Calculated properties

BaTm2CuO5 (space group Pnma) | PBE0 | lattice parameter a 12.004 Å | unit-cell parameter b 5.589 Å | lattice constant c 7.055 Å [measured: a = 12.095, b = 5.6, c = 7.06 Å (diffraction, on the paper's own axes)]
gadolinium hexaboride (GdB$_{6}$) (space group #221) | LAK | bulk modulus B$_{0}$ 179 GPa [measured: bulk modulus 190 GPa (single crystal, 298 K, X-ray compression)]
Sb2O5 (space group C2/c) | SCAN | lattice parameter a 12.697 Å | unit-cell parameter b 4.805 Å | lattice constant c 5.451 Å | β 103.66 deg [measured: a = 12.65, b = 4.78, c = 5.42 Å (powder, X-ray diffraction, on the paper's own axes)]
bcc Fe (space group Im-3m) | BEEF-vdW | volume per atom 11.7 Å³ per atom [measured: volume 11.64 Å³/atom (10 K, diffraction)]
α-dicobalt silicide | hybrid DFT (HSE06) | heat of formation -0.21 eV atom⁻¹ [measured: formation enthalpy -27.6 kcal/mol (Co2Si type, orthorhombic)]
orthorhombic antimony sulfide | DFT-PBEsol | theoretical VBM–CBM gap 1.18 eV [measured: band gap 1.7 eV (orthorhombic, 300 K)]
orthorhombic yttrium trifluoride (space group #62) | r²SCAN+D3 | heat of formation -4.52 eV atom⁻¹ [measured: formation enthalpy -1718.8 kJ/mol (298 K)]
AlB2-type erbium disilicide | vdW-DF3-opt2 | lattice parameter a 4.081 Å | lattice constant c 3.826 Å [measured: a = 3.799, c = 4.089 Å (AlB2 type)]
defect chalcopyrite zinc gallium selenide | hybrid DFT (HSE06) | lattice parameter a 5.596 Å | lattice constant c 10.955 Å [measured: a = 5.496, c = 10.99 Å (defect chalcopyrite, 298 K, structure assignment uncertain)]
La4FeSb2Se10 (space group Pbcm) | r²SCANh | theoretical smallest direct gap 1.48 eV
Rb$_{4}$Ge(P$_{2}$Se$_{6}$)$_{2}$ (space group #29) | DFT-PBE | theoretical VBM–CBM gap 1.48 eV [measured: Rb4Ge(P2Se6)2 (orthorhombic): band gap 2.0 eV]
fcc calcium | revTPSS | elastic stiffness constant C$_{33}$ 22.6 GPa | elastic stiffness constant C$_{44}$ 15.4 GPa | elastic stiffness constant C$_{66}$ 15.4 GPa [measured: C44 16.3 GPa (fcc, single crystal, 295 K)]
chalcopyrite silver aluminium telluride | optB86b-vdW | volume per atom 30.7 Å³ per atom [measured: volume 29.31 Å³/atom (diffraction)]
vanadyl molybdate (VMoO$_{5}$) (space group #85) | vdW-DF2 | lattice parameter a 6.751 Å | lattice constant c 4.531 Å [measured: a = 6.608 Å]
quicklime (CaO) | MS2 | polycrystalline shear modulus G 81.1 GPa | effective isotropic Young modulus Y 197 GPa | Poisson's ratio of a randomly oriented polycrystal 0.212 | elastic stiffness constant C$_{11}$ 226 GPa | elastic stiffness constant C$_{12}$ 57.9 GPa | elastic stiffness constant C$_{13}$ 57.9 GPa [measured: shear modulus 81.2 GPa (lime, 298 K, isotropic average), Young's modulus 200 GPa (ceramic), Poisson's ratio 0.218 (rock salt, single crystal, 298 K, Hill average from single-crystal constants, ultrasonic pulse), C11 224 GPa (lime, single crystal, 298 K), C12 57.67 GPa (single crystal, 300 K, resonant ultrasound spectroscopy)]
A15 Ti$_{3}$Ir | SCAN | lattice parameter a 4.978 Å [measured: a = 5 Å (A15)]